DFT results

According to DFT-PBEsol, Al$_{3}$PAs$_{2}$ [I-4m2, tetragonal] (remark: without LO-TO splitting) has an ω$_{max}$(Γ) of 424 1/cm. According to PET-OMat-S (machine-learned potential), ZnAu$_{2}$Cu [P4mm, tetragonal] (remark: without LO-TO splitting) has an ω$_{max}$(Γ) of 174 1/cm. At the PET-MAD-S 1.6 (machine-learned potential) level, WGe$_{2}$ [I4/mmm, tetragonal] (remark: without LO-TO splitting) shows an ω$_{max}$(Γ) of 264 1/cm. At the DFT-r2SCAN level, ZnRuTi$_{2}$ [P4/mmm, tetragonal] (uniaxial strain ∥ [001]: +2%, transverse dimensions constant) (remark: without LO-TO splitting) shows an ω$_{max}$(Γ) of 302 1/cm. According to HSE12, cubic PbTiO3 [Pm-3m] (remark: without LO-TO splitting) has an ω$_{max}$(Γ) of 494 1/cm. Experimentally, PbTiO3 (tetragonal perovskite, P4mm) has a highest zone-centre phonon of 626.8 cm⁻¹ (ceramic, 300 K, unpolarised Raman). According to DFT-PBEsol, chalcopyrite MgGeP$_{2}$ ([100], [001] shear strain component = +1.5%) (remark: without LO-TO splitting) has an ω$_{max}$(Γ) of 381 1/cm. At the DFT-PBEsol level, Pb2HfZrO6 [R3] (remark: without LO-TO splitting) shows an ω$_{max}$(Γ) of 641 1/cm. According to DFT-PBEsol, BeHg7SSe7 [P3m1] (remark: without LO-TO splitting) has an ω$_{max}$(Γ) of 504 1/cm.